Simulation summary

We ran RPBE on YNiGe2(131) surface [No. 63] (remark: on (131), next to Ni and Y) and found that its E_ads(dissociated H2, adjacent fragments, RPBE) is 0.13 eV. When Y5Pd2Au [No. 130] is calculated with r2SCAN meta-GGA, the highest magnetic moment on any atom is 0.06 μB, the net magnetization is 0.05 T, the absolute value of the spin polarization at EF is 6 % and the energetic preference for ferromagnetism over the lowest-lying alternative ordering is 8 meV per magnetic atom. When PbZrI6 [No. 163] is calculated with r²SCAN+rVV10, the heat of formation is -0.94 eV/atom. When Nb10S16F3 [No. 156] is calculated with r²SCAN+rVV10, the mean atomic volume is 18.3 Å³ per atom. We ran r²SCAN+U on Cu2NiO4 [No. 15] and found that its mean atomic volume is 9.7 Å³ per atom. When Pb15RhS32 [No. 79] is calculated with HSE06 hybrid DFT, the theoretical density is 6.16 g/cm³ and the decomposition energy (negative if stable) is 86 meV atom⁻¹. When PdIr2O6 [P42/mnm] is calculated with r2SCAN meta-GGA, the calculated E_gap is 0.00 eV. When K2Pt3S4 [Fmmm] is calculated with r2SCAN meta-GGA, the magnetic moment is 0.00 Bohr magnetons per atom. When Al2SiO5 [No. 15] is calculated with HSE06 hybrid DFT, the calculated min. direct gap is 7.99 eV. Experiment gives Al2SiO5 (Pnma) a band gap of 9.1 eV (single crystal, XPS valence edge plus core-level electron energy loss onset). We ran r²SCAN, with the LDA for the positron on dilithium oxide [No. 225] and found that its bulk positron lifetime is 151 ps. We ran r2SCAN meta-GGA on YScSi [No. 139] and found that its mean atomic volume is 22.9 Å³ per atom. We ran r2SCAN meta-GGA on iridium disulphide(0001) surface [No. 164] and found that its surface energy per unit area is 0.07 J/m^2. We ran r²SCAN+rVV10 on the (210) surface of Al5As3SeS2 [Pmc21] (remark: perhaps lowered by a distortion) and found that its surface energy per unit area is 0.72 J/m^2. When Pt5Ga3(201) surface [No. 65] is calculated with r2SCAN meta-GGA (remark: perhaps lowered by a distortion), the surface energy per unit area is 1.37 J/m^2. When Nb2Se [No. 12] is calculated with r2SCAN meta-GGA, the mean atomic volume is 19.0 Å³ per atom. In experiments on it, the volume is 18.51 Å³/atom (diffraction). We ran DFT (PBEsol) on LaRhAuSi [No. 63] and found that its magnetic moment is 0.00 Bohr magnetons per atom. When cubic BaSnO3 [Pm-3m] is calculated with DD-r²SCANH with spin-orbit coupling, the calculated E_gap is 3.54 eV. When BaSnO3 (Pm-3m) is measured, the band gap is 3.1 eV (perovskite). When Zr2W3Re [No. 212] is calculated with r2SCAN meta-GGA, the elastic shear modulus is 94 GPa and the tensile modulus is 250 GPa. When OsIr2(11-22) surface [No. 151] is calculated with r²SCAN+rVV10, the work function φ is 5.16 eV. We ran HSE06 hybrid DFT on BiScO4 [P4/m] and found that its heat of formation is -1.89 eV/atom. We ran r2SCAN meta-GGA on Ti4Nb2CdB10O2 [No. 187] and found that its mean atomic volume is 9.9 Å³ per atom. When the (001) surface of CdIn39Bi39O [Pm] is calculated with RPBE, the DFT (RPBE) adsorption energy for H* is -0.53 eV, the RPBE adsorption energy of OH is 0.33 eV and the energy of adsorption of H minus that of OH using the Hammer–Hansen–Nørskov revised PBE (RPBE) functional is -0.87 eV. When the (010) surface of TlNb3O8 [Immm] (against: water) is calculated with band alignment (HSE06, as a correction to r²SCAN), the CBM energy above the H⁺/H₂ level at pH 7 (HSE06) is 0.93 eV, the band-edge overpotential for oxygen evolution χ(O₂) at pH 7 (HSE06) is 1.15 eV and the min(HER margin, OER margin) at pH = 7 from HSE06 is 0.93 eV. We ran r2SCAN meta-GGA on Th2CoGe2(001) surface [No. 12] and found that its surface energy per unit area is 0.99 J/m^2. When the (20-21) surface of InRh12Sb10Se13 [P3] is calculated with r²SCAN+rVV10, the surface energy per unit area is 1.32 J/m^2. When Hf9ZrInGa3C6Sb [P3m1] is calculated with DFT (PBEsol), the mean atomic volume is 16.0 Å³ per atom. When Lu2ZrWRu4 [No. 166] is calculated with r2SCAN meta-GGA, the K0 is 192 GPa. When La11Cr4HfN20 [No. 75] is calculated with r2SCAN meta-GGA, the heat of formation is -1.35 eV/atom. When Bi8Ga15IrO36 [No. 3] is calculated with r²SCANh, the heat of formation is -1.78 eV/atom. When ZnAl2P2S [No. 31] (face: (1 0 0)) is calculated with a search for surface states (r²SCAN), the calculated total extent of surface states into the band gap is 0.28 eV, the calculated intrusion of filled surface bands into the bulk gap is 0.00 eV and the calculated band gap narrowing due to unoccupied surface states is 0.28 eV. When ordered GeSe0.75S0.25 [No. 6] is calculated with HSE06 hybrid DFT, the calculated E_gap is 1.50 eV. Experimentally, GeSe0.75S0.25 (alloy, Pnma) has a band gap of 1.27 eV (nanostructure, diffuse reflectance). We ran HSE06 hybrid DFT on Sn2GeS3 [No. 62] and found that its calculated min. direct gap is 1.41 eV and its calculated SOC-corrected band gap is 0.99 eV.